Computed values

We ran DFT-r2SCAN on rhombohedral HfMn$_2$ intermetallic (space group R$\bar{3}$m, #166) and found that its formation energy from the elements is -0.2 eV atom⁻¹. In the lab, HfMn2 (P63/mmc) shows a formation enthalpy of -60.9 kJ/mol, or -0.2104 eV/atom (powder, high-temperature direct synthesis calorimetry).
We ran DFT-r2SCAN on trigonal MnTe$_2$ (manganese ditelluride) (space group P$\bar{3}$m1, #164) and found that its formation energy from the elements is -0.4 eV atom⁻¹. In the lab, MnTe2 (Pa-3) shows a formation enthalpy of -125.6 kJ/mol.
When monoclinic cesium titanium chloride CsTi$_2$Cl$_7$ (space group P2$_1$/m, #11) is calculated with r2SCAN+rVV10, the formation energy from the elements is -2.1 eV atom⁻¹.
When tetragonal CrPd$_3$Zn$_2$ intermetallic (space group P4/mmm, #123) is calculated with DFT-PBE, the formation energy from the elements is -0.4 eV atom⁻¹.
We ran DFT-r2SCAN on orthorhombic NbMnBe intermetallic (space group Pnma, #62) and found that its formation energy from the elements is -0.1 eV atom⁻¹.
When MgGe2F6 (space group Pnnm) is calculated with DFT-PBE, the formation energy from the elements is -2.6 eV atom⁻¹.
We ran DFT-PBE on orthorhombic cesium sodium indium antimonide Cs$_2$NaInSb$_2$ (space group Ibam, #72) and found that its formation energy from the elements is -0.5 eV atom⁻¹.
When orthorhombic vanadium tungsten rhenium boride VWRe$_2$B$_4$ (space group Pmm2, #25) is calculated with DFT-r2SCAN, the formation energy from the elements is -0.4 eV atom⁻¹.
We ran DFT-r2SCAN on hexagonal LiSn intermetallic (space group P6$_2$, #171) and found that its formation energy from the elements is -0.2 eV atom⁻¹. Measurements on LiSn (ζ) find a formation enthalpy of -70.2 kJ/mol.
We ran r2SCAN+U on monoclinic cobalt oxide Co$_4$O$_5$ (space group C2/m, #12) and found that its formation energy from the elements is -1.1 eV atom⁻¹.
When monoclinic KCO$_2$F (potassium monofluorocarbonate) (space group Cm, #8) is calculated with PBE0, the formation energy from the elements is -1.9 eV atom⁻¹.
We ran DFT-PBE on Ba2PbPtO6 (space group Fm-3m) and found that its formation energy from the elements is -1.5 eV atom⁻¹.
We ran r2SCAN+U on tetragonal cerium uranium oxide CeU$_2$O$_6$ (space group I4/mmm, #139) and found that its formation energy from the elements is -3.7 eV atom⁻¹.
We ran DFT-PBE on tetragonal potassium aluminum iodide KAl$_2$I$_7$ (space group I4$_1$, #80) (non-spin-polarized) and found that its formation energy from the elements is -0.9 eV atom⁻¹.
We ran r2SCAN+rVV10 on triclinic cesium molybdenum telluride CsMo$_3$Te$_6$ (space group P$\bar{1}$, #2) (non-spin-polarized) and found that its formation energy from the elements is -0.5 eV atom⁻¹.
We ran r2SCAN+rVV10 on orthorhombic lithium iron nitride Li$_2$FeN$_2$ (space group Ibam, #72) (non-spin-polarized) and found that its formation energy from the elements is -0.4 eV atom⁻¹.
When MnU2O6 (space group Immm) is calculated with r2SCAN+rVV10, the formation energy from the elements is -3.2 eV atom⁻¹.
When Gd2HgSe4 (space group I-42d) is calculated with DFT-r2SCAN, the formation energy from the elements is -1.6 eV atom⁻¹.
When tetragonal PbWO$_4$ (lead tungsten oxide) (space group I4$_1$/amd, #141) is calculated with DFT-r2SCAN, the formation energy from the elements is -2.0 eV atom⁻¹. In the lab, PbWO4 (I41/a) shows a formation enthalpy of -1121 kJ/mol (298 K, Kubaschewski's thermochemical tables).
When orthorhombic N$_3$Cl (chlorine azide) (space group Cmc2$_1$, #36) is calculated with r2SCAN+D4, the formation energy from the elements is 0.7 eV atom⁻¹.
When orthorhombic Li$_2$CrO$_4$ (dilithium chromate) (space group Pmn2$_1$, #31) is calculated with DFT-PBE, the formation energy from the elements is -2.1 eV atom⁻¹. Measurements on Li2CrO4 (R-3) find a formation enthalpy of -331.9 kcal/mol, or -2.056 eV/atom (298 K).
We ran DFT-PBE on monoclinic Li$_4$As$_2$O$_7$ (lithium diarsenate) (space group C2, #5) and found that its formation energy from the elements is -1.8 eV atom⁻¹.
We ran DFT-HSE06 on CaCO3 (space group Ama2) and found that its formation energy from the elements is -2.3 eV atom⁻¹. In the lab, CaCO3 (R-3c) shows a formation enthalpy of -1207.6 kJ/mol (298 K).
When β-rhenium(IV) oxide is calculated with DFT-PBE, the formation energy from the elements is -1.5 eV atom⁻¹. Experiment gives it a formation enthalpy of -445.2 kJ/mol (at 298 K, by a solid-electrolyte electrochemical cell).
We ran DFT-r2SCAN on tetragonal VFeCoBe intermetallic (space group P4/nmm, #129) and found that its formation energy from the elements is -0.2 eV atom⁻¹.
When triclinic Sc$_2$O(OH)$_2$Br$_2$·H$_2$O (space group P$\bar{1}$, #2) is calculated with r2SCAN+rVV10, the formation energy from the elements is -2.1 eV atom⁻¹.
We ran DFT-PBE on orthorhombic tungsten ruthenium phosphide WRuP (space group Pnma, #62) and found that its formation energy from the elements is -0.4 eV atom⁻¹.
When BaZnSbH (space group P4/nmm) is calculated with DFT-PBE, the formation energy from the elements is -0.6 eV atom⁻¹.
When monoclinic Cs$_4$PtCO$_3$ (space group Cm, #8) is calculated with r2SCAN+rVV10, the formation energy from the elements is -1.3 eV atom⁻¹.
We ran r2SCAN+rVV10 on Cu2MgO4 (space group C2/m) and found that its formation energy from the elements is -1.3 eV atom⁻¹.
When GaTcTi₂ (space group #225) is calculated with DFT-r2SCAN, the formation energy from the elements is -0.5 eV atom⁻¹.
We ran DFT-r2SCAN on Mn2Cu3ZnAl2 (space group P-4m2) and found that its formation energy from the elements is -0.2 eV atom⁻¹.